cubic Zr2AgGa in No. 225 by r²SCAN+rVV10 → mean atomic volume 19.3 Å³/atom
orthorhombic CdMg2SSe2 in No. 44 by PBE0-1/3 → mean atomic volume 25.8 Å³/atom
hexagonal gallium phosphide, +1.5% (11-20) biaxial strain by GGA-PBEsol → mean atomic volume 20.5 Å³/atom; vs experiment: unstrained GaP (F-43m): volume = 20.24 Å³/atom (diffraction)
monoclinic Ag2CdGeTeSe3 in No. 8 by MACE-MPA-0 (machine-learned potential) → mean atomic volume 28.9 Å³/atom
Nb4Rh4Ga2BiSb in I-4 by r²SCAN → mean atomic volume 18.9 Å³/atom
gurimite (barium orthovanadate), -1.5% (0001) biaxial strain by r²SCAN+SOC → mean atomic volume 15.6 Å³/atom; vs experiment: unstrained Ba3V2O8 (R-3m): volume = 15.70 Å³/atom (diffraction)
MgZrZn in P4/nmm, +1.2% biaxial strain in the (001) plane by GGA-PBEsol → mean atomic volume 19.3 Å³/atom
orthorhombic Na2PdO2 in No. 36 by r²SCAN → mean atomic volume 12.9 Å³/atom
monoclinic Cu2SiS3 in Cc by GGA-PBEsol → mean atomic volume 17.0 Å³/atom
Ag4RhNi in I422 by r²SCAN → mean atomic volume 16.5 Å³/atom
cubic GeSb (germanium antimonide) in No. 225 by DFT-LDA → mean atomic volume 23.2 Å³/atom
hexagonal Ca3Al4Zn2 in No. 189 by SCAN+rVV10 → mean atomic volume 21.4 Å³/atom